DFT results

Compound; Space group; Theory; Spin magnetization μ₀M [T]; experimental value
Sc4FeGa12; Im-3m; r²SCAN + spin-orbit coupling; 0.06; -
RuTlCs2F6; Fm-3m; r²SCAN + spin-orbit coupling; 0.06; -
GdKFr2Cl6; Fm-3m; r²SCAN + spin-orbit coupling; 0.23; -
HfWFe4; F-43m; r²SCAN + spin-orbit coupling; 1.31; -
Fe2Nb4N; Fd-3m; r²SCAN + spin-orbit coupling; 0.56; -
FeRhCu; P4/nmm; r²SCAN + spin-orbit coupling; 1.21; -
ZnCo3Sc2; P63/mmc; r²SCAN + spin-orbit coupling; 0.49; -
Co4TaMg; F-43m; r²SCAN + spin-orbit coupling; 0.79; -
RhCoTi2; Fm-3m; r²SCAN + spin-orbit coupling; 0.35; -
NiCoMnGe; F-43m; r²SCAN + spin-orbit coupling; 1.44; NiCoMnGe (alloy, Fm-3m): saturation moment per atom = 1.025 μB (5 K, magnetisation isotherm to 50 kOe)
CuFeZrSc; F-43m; r²SCAN + spin-orbit coupling; 0.12; -
VMnFeCo; F-43m; r²SCAN + spin-orbit coupling; 1.17; -